The (111) surface of Cs2GeI6 (Fm-3m) (19.6 Å film) was studied in HSE06+D3(BJ), where its electron affinity equals 5.84 eV.
A 2D slab of Sb2Te3 (No. 166) (3-layer slab) was studied in LDA, where its electron affinity equals 4.63 eV.
Within r²SCAN+D3(BJ), a sheet of GeSSe (P3m1) (1 layer) (remark: doubtful) is found to have an electron affinity of 5.53 eV.
A 2D slab of chloromagnesite (MgCl2) (1L) was studied in HSE06@PBE, where its electron affinity equals 1.78 eV.
The (100) surface of HfGeO4 (Cmmm) (13.1 Å film) was studied in optB88-vdW, where its electron affinity equals 7.19 eV.
the AlGa2N3(100) surface (No. 44) (slab thickness = 9.5 Å) was studied in r2SCAN, where its electron affinity equals 3.54 eV.
the CsGaSe3(010) surface (No. 14) (slab thickness = 19.2 Å) was studied in PBE0@PBE, where its electron affinity equals 1.81 eV.
the HfOTe(11-20) surface (No. 156) (slab thickness = 7.1 Å) was studied in r2SCAN, where its electron affinity equals 4.12 eV.
Within PBEsol, the MgZrN2(11-20) surface (No. 166) (slab thickness = 9.7 Å) is found to have an electron affinity of 2.35 eV.
the InGaPSb(11-20) surface (No. 156) (slab thickness = 6.3 Å) was studied in PBE, where its electron affinity equals 4.60 eV.
The (11-20) surface of Sc2CSe (R-3m) (7.0 Å film) was studied in revPBE, where its electron affinity equals 2.90 eV.
Within r2SCAN, the CsAsF6(11-20) surface (No. 148) (slab thickness = 3.7 Å) is found to have an electron affinity of 2.73 eV.
A sheet of γ-InSe (R3m) (1 layer) was studied in rev-vdW-DF2, where its electron affinity equals 4.63 eV. When InSe (layered, R3m) is measured, the electron affinity is 4.45 eV (few layers).
the InAlGa2S6(010) surface (No. 8) (slab thickness = 7.4 Å) was studied in PW91, where its electron affinity equals 4.53 eV.
Within PBEsol+D3, the (010) surface of Ga2AlAs2Sb (Cm) (6.3 Å film) is found to have an electron affinity of 4.71 eV.
Within LDA, a 2D slab of ScBiSb2Te6 (remark: doubtful) is found to have an electron affinity of 4.26 eV.
A neutral S_Zr center in a sheet of ZrS2 (supercell size: 36 atoms) was studied in LDA (remark: doubtful), where its electron affinity equals 5.34 eV.
Within PBEsol+D3, the ordered In0.5Ga0.5Sb(11-20) surface (No. 156) (slab thickness = 4.5 Å) is found to have an electron affinity of 3.67 eV.
the In2GaAs3(11-20) surface (No. 156) (slab thickness = 8.4 Å) was studied in LDA, where its electron affinity equals 4.27 eV.
Within PBE, the KAgIn2Se2(11-20) surface (No. 164) (slab thickness = 4.1 Å) is found to have an electron affinity of 3.37 eV.
Within PBEsol+D3, a 2D slab of CdCl2 (No. 166) (1L) is found to have an electron affinity of 4.05 eV.
the Al5P3N2(11-20) surface (No. 160) (slab thickness = 3.6 Å) was studied in HSE06, where its electron affinity equals 3.29 eV.
Within PBE+D4, the ordered NaCl0.5Br0.5(11-20) surface (No. 166) (slab thickness = 8.0 Å) is found to have an electron affinity of 2.06 eV.
Within r2SCAN, the SnGeSTe(11-20) surface (No. 160) (slab thickness = 6.2 Å) is found to have an electron affinity of 4.09 eV.